Computed values

* monoclinic NaNi2O4 (space group Pm): r2SCAN volume per atom 10.8 Å³/atom
* KCu2NbSe4 (space group Ama2): r²SCAN+rVV10 total (electronic + ionic) dielectric constant 10.3
* monoclinic Zn2(NH2)F3 (space group C2): r²SCAN+rVV10 min. optical phonon freq. (Γ point) 72 cm-1, wavenumber of the highest vibrational mode at the Brillouin zone center with TO–LO splitting 3520 cm-1, average frequency of the IR-active modes 104 cm-1
* rhombohedral Bi2S3 (space group R-3m): r²SCAN+rVV10 magnetization M 0.00 μ_B/atom
* cubic TbTaOs2 (space group Fm-3m): r2SCAN volume per atom 17.5 Å³/atom
* hexagonal NaSnAs (space group P63mc): HSE06 theoretical band gap 0.72 eV; vs observed: band gap 0.65 eV (powder, diffuse reflectance)
* NiGa2 (space group Cmcm): a learned potential, which relaxed it where DFT didn't volume after relaxation with a machine-learning potential only 14.74 Å³/atom, formation energy (MLIP relaxation, no DFT) -0.370 eV/atom, MLIP E_hull (MLIP-relaxed structure) 32 meV atom⁻¹
* monoclinic PSCl (space group Cc): r²SCAN+D4 volume per atom 27.4 Å³/atom
* tetragonal LuCo2B2C (space group I4/mmm): r2SCAN calculated density 8.71 g/cm^3, formation energy with respect to competing phases 26 meV atom⁻¹, cohesive energy of the solid 6.06 eV/atom, DOS at EF 0.44 per eV per atom
* tetragonal Cs2PbHgI6 (space group I4/m): r²SCAN+rVV10 wavenumber of the softest optical phonon -25 cm-1, wavenumber of the highest vibrational mode at the Brillouin zone center with TO–LO splitting 129 cm-1
* tetragonal Cs2SrCl4 (space group I4/mmm): HSE06 theoretical direct band gap 6.33 eV
* HoGa2 (space group P6/mmm): r2SCAN (remark: 4f moments left out) magnetization M 0.00 μ_B/atom
* BaZrSe2 (space group P4/mmm): r2SCAN ΔHf -1.40 eV/atom
* tetragonal LiBCl4 (space group I-4): r2SCAN ΔHf -1.41 eV/atom
* NbPS (space group Immm): PBEsol, fully quasi-harmonic full-QHA αV/3 at 300 K (PBEsol) 7.3 ppm/°C
* triclinic Zn5SbTe3Br (space group P1): r²SCAN+rVV10 volume per atom 28.1 Å³/atom